Simulation summary

| formula | symmetry | functional | result | experiment |
|---|---|---|---|---|
| KBr2Cl | #129 | r2SCAN+rVV10 | mass per unit volume 2.79 g cm⁻³; cohesive energy per atom 2.42 eV atom⁻¹ | - |
| ZrNi2Si2 | #139 | GGA-PBEsol | ρ(300 K) 12.1 uOhm cm | - |
| NbRuB3 | #63 | GGA-PBEsol | E_f -0.62 eV atom⁻¹ | - |
| Ca2ScAsS2 | I4/mmm | r²SCAN | CBM effective mass 0.13 m₀ | - |
| Hf2NbIn | #123 | isotropic Eliashberg theory in PBEsol | superconducting Tc within the isotropic approximation to Eliashberg theory 3.4 K | - |
| MoAlB MAB phase | Cmcm | r²SCAN | B0 225 GPa | bulk modulus 232.9 GPa (layered orthorhombic MoAlB, ceramic, 300 K, resonant ultrasound spectroscopy) |
| Li3La3Sn2S8 | R3m | r²SCAN | net spin moment 0.00 Bohr magnetons per atom | - |
| ScSCl | #156 | rev-vdW-DF2 | net spin moment 0.00 Bohr magnetons per atom | - |
| Rb2Au3TlSb2 | R-3m | r2SCAN+rVV10 | mass per unit volume 8.19 g cm⁻³; energy above the convex hull of competing phases 70 meV atom⁻¹; cohesive energy per atom 2.93 eV atom⁻¹ | - |
| KLiHfTe3 | #11 | r²SCAN | V/N 31.9 A^3/atom | - |
| TaNbS4 | #187 | r2SCAN+rVV10 | E_f -1.22 eV atom⁻¹ | - |
| NaCl-type mercury polonide | - | isotropic Eliashberg theory in PBEsol | superconducting Tc within the isotropic approximation to Eliashberg theory 4.0 K | - |